- Sn₂Nb₂ZrHf (I4mm, #107), neutral v_Hf, simulation box of 30 atoms: AM05 density of states within about 0.4 eV of the Fermi level 0.717 states/eV per atom
- PtTe (R-3m), Al substituting for Pt, 1 in 14: HSE06+D3(BJ) density of states within about 0.4 eV of the Fermi level 0.377 states/eV per atom
- L12 trinickel silicide: MS0 density of states within about 0.4 eV of the Fermi level 0.563 states/eV per atom
- PtFe₃Zr₈ (C222, #21): optPBE-vdW density of states within about 0.4 eV of the Fermi level 1.137 states/eV per atom
- SrY2Sn9 (P4/mmm), In substituting for Sn (site 1 of 4), 1 in 18: r²SCAN-L density of states within about 0.4 eV of the Fermi level 0.463 states/eV per atom
- Pt₃Ti₂ (Fmmm, #69): DFT (r2SCAN) density of states within about 0.4 eV of the Fermi level 0.653 states/eV per atom
- NiIr₉W₂ (P4/mmm, #123), neutral v_W, simulation box of 48 atoms: MS-B86bl density of states within about 0.4 eV of the Fermi level 0.845 states/eV per atom
- L21 FeCo₂Si: HSE03 density of states within about 0.4 eV of the Fermi level 0.119 states/eV per atom, spin polarisation near the Fermi level 99.29 %, largest spin moment on one atom 3.305 μB; vs expt.: ordered moment = 2.6 μB (L2_1 full Heusler, for Fe, 300 K, XMCD at L2)
- BiPd₂Ag (P4/mmm, #123): DFT (LDA) (remark: doubtful) density of states within about 0.4 eV of the Fermi level 0.409 states/eV per atom
- Pt2Sn3 (P63/mmc, No. 194), Re replacing Sn (6-fold site), Re doping level: 16.7%: DFT-PBEsol density of states within about 0.4 eV of the Fermi level 0.413 states/eV per atom, spin polarisation near the Fermi level 9.49 %, net spin moment of the cell 1.534 μB, largest spin moment on one atom 1.336 μB
- Hf₃N (P6₃22, #182), Sn_Hf, sublattice concentration 1/18: DFT-PBEsol density of states within about 0.4 eV of the Fermi level 0.545 states/eV per atom
- molybdenum diphosphide (MoP₂) (Cmc2₁, #36), Br_P (4-fold site), sublattice concentration 1/24: OFR2 density of states within about 0.4 eV of the Fermi level 0.229 states/eV per atom
- ZnPd₁₄Nb (P4/mmm, #123), neutral v_Pd (site 4 of 5), simulation box of 32 atoms: optB88-vdW density of states within about 0.4 eV of the Fermi level 0.966 states/eV per atom
- CoTeBr (Pmmn, #59), neutral v_Br, simulation box of 24 atoms: hybrid DFT (HSE06) density of states within about 0.4 eV of the Fermi level 0.222 states/eV per atom, spin polarisation near the Fermi level -9.86 %, largest spin moment on one atom 1.104 μB
- CoZrSi (P2₁/m, #11), Al_Si (next to 3 Co and 6 Zr), sublattice concentration 1/12: hybrid DFT (HSE06) (remark: doubtful: the average over energy may be far from the value at the Fermi level itself, and can even change the other way) density of states within about 0.4 eV of the Fermi level 0.452 states/eV per atom
- Au9AgIn2 (P4/mmm), neutral In interstitial, 24-atom cell: hybrid DFT (HSE06) density of states within about 0.4 eV of the Fermi level 0.267 states/eV per atom